| Formula | Space group | Case | Theory | Remark | Result | experimental value |
|---|---|---|---|---|---|---|
| Sr2SeH2 | I4/mmm | [110], [001] shear strain component = +4.5% | HSE06 | - | calculated direct band gap 3.280 eV | - |
| zinc-blende BP | F-43m | -2% uniaxial strain parallel to [110] | CHGNet 0.3.0 (machine-learned potential) | - | average volume per atom 12 Å3/atom | unstrained BP (F-43m): volume = 11.77 Å³/atom (diffraction) |
| Ca3In2O6 | I4/mmm | at 6 gigapascals | LDA | - | calculated Eg 1.1 eV | - |
| Zr6AgGa | Pm-3 | - | PBEsol | - | lowest zone-center optical phonon frequency (negative if imaginary) 110.5 cm⁻¹; λep 0.627; average distance an electron travels between collisions at 300 K 4.744 nm | - |
| Cs2BaMnBr6 | P-3m1 | - | PBEsol | - | second-order elastic constant C44 4.33 GPa; largest local spin magnetic moment μ_spin 4.481 μB; isotropic Poisson ratio (VRH) 0.238; longitudinal sound velocity vl (polycrystalline) 2.047 km/s; S-wave velocity of the polycrystalline material 1.200 km/s; Debye temperature from elastic constants 116.2 K | - |
| Sr2CaI6 | P-62m | - | MACE-MPA-0 (machine-learned potential) | doubtful: the cell and its end members may not have kept one structure | mixing energy relative to SrI2 and CaI2 in the P-62m structure -5.094 meV per atom | - |
| Hf2N | P-3m1 | - | TM | - | E_form -1.3 eV/atom | - |
| Ti4PdHg | P4/mmm | - | SevenNet-l3i5 (machine-learned potential) | - | lowest zone-center optical phonon frequency (negative if imaginary) 62.32 cm⁻¹ | - |
| tetragonal copper nitroprusside (FeCuC5N6O) | - | biaxially strained by -1.2% in the (001) plane | r2SCAN+rVV10 | - | average volume per atom 19 Å3/atom | - |
| VSTe | P3m1 | - | HSE06+D3(BJ) | doubtful | shear modulus (VRH average) 16.70 GPa; Hill-averaged Young's modulus 44.21 GPa; second-order elastic constant C11 84.57 GPa; second-order elastic constant C12 59.44 GPa; second-order elastic constant C13 12.64 GPa; second-order elastic constant C33 61.09 GPa | - |
| wurtzite CdO | - | - | RPA@r2SCAN | - | E − EZB -20.27 meV per atom | - |
| RuRhPt2 | P4/mmm | - | HSE06 | - | DOS within ~0.2 eV of EF 1.020 states/eV per atom; mean Fermi velocity ⟨vF⟩ 5.560 10⁵ m/s | - |